Computed values

When HfTiPd4O12 (C2/m) is calculated with r2SCAN meta-GGA, the V/N is 11 Å^3/atom.
We ran r²SCAN+D3(BJ) on ScSb3Se4Te2 (Pm) and found that its V/N is 28 Å^3/atom.
We ran PET-MAD-S 1.6 (machine-learned potential) on Hg8Zn4Se6TeS5 (Cm) and found that its V/N is 26 Å^3/atom.
We ran AM05 on B1 ZrN and found that its V/N is 12 Å^3/atom. Measurements on it find a volume of 11.99 Å³/atom (diffraction).
We ran DFT (PBEsol) on Ga2SeSTe (Cc) and found that its V/N is 27 Å^3/atom.
We ran Stillinger-Weber (force field) on Hg2SSe (I-42d) and found that its V/N is 27 Å^3/atom.
When Sr2MgZn (Fm-3m) is calculated with r²SCAN+D3(BJ)-ATM, the V/N is 32 Å^3/atom.
When Cd2GeSiP4 (I-4) is calculated with DFT (PBEsol), the V/N is 22 Å^3/atom.
When C14 Laves phase BaMg2 is calculated with DFT (PBEsol), the V/N is 32 Å^3/atom. Measurements on it find a volume of 34.16 Å³/atom (diffraction).
When CoNi (P-6m2) is calculated with DFT (PBEsol), the V/N is 10 Å^3/atom.
We ran DFT (PBEsol) on AgCuInGaSe2Te2 (C2) and found that its V/N is 27 Å^3/atom.
When Zr3ScCo8Al4 (Pm-3m) is calculated with r2SCAN meta-GGA, the V/N is 14 Å^3/atom.
We ran r2SCAN meta-GGA on WRu2Pt (Cmcm) and found that its V/N is 14 Å^3/atom.
When V4AlGa5 (P1) is calculated with DFT (PBEsol), the V/N is 14 Å^3/atom.
We ran r2SCAN meta-GGA on Sc4SnC2Se (P-6m2) and found that its V/N is 17 Å^3/atom.
When MgCuAs (P63mc) is calculated with r2SCAN meta-GGA, the V/N is 16 Å^3/atom. Experiment gives MgCuAs (P4/nmm) a volume of 16.31 Å³/atom (diffraction).
We ran PET-OMAD-S (machine-learned potential) on Mg2PdAu8 (C2/m) and found that its V/N is 17 Å^3/atom.
When CrMnCoSi (F-43m) is calculated with MACE-MPA-0 (machine-learned potential), the V/N is 11 Å^3/atom.
We ran DFT (PBEsol) on HfTiRu (Cmcm) and found that its V/N is 16 Å^3/atom.
We ran DFT (PBEsol) on BaMgAu2Zn (I-4m2) and found that its V/N is 23 Å^3/atom.
We ran DFT (PBEsol) on Fe4Co3PtNi2 (P4mm) and found that its V/N is 11 Å^3/atom.
We ran DFT (PBEsol) on FeCo2PdB4 (P-1) and found that its V/N is 8 Å^3/atom.
We ran r2SCAN meta-GGA on MgZrO3 (R-3) and found that its V/N is 12 Å^3/atom.
When full-Heusler YPd2Sn is calculated with r²SCAN+SOC, the V/N is 19 Å^3/atom. As measured, YPd2Sn (Fm-3m) has a volume of 18.96 Å³/atom (diffraction).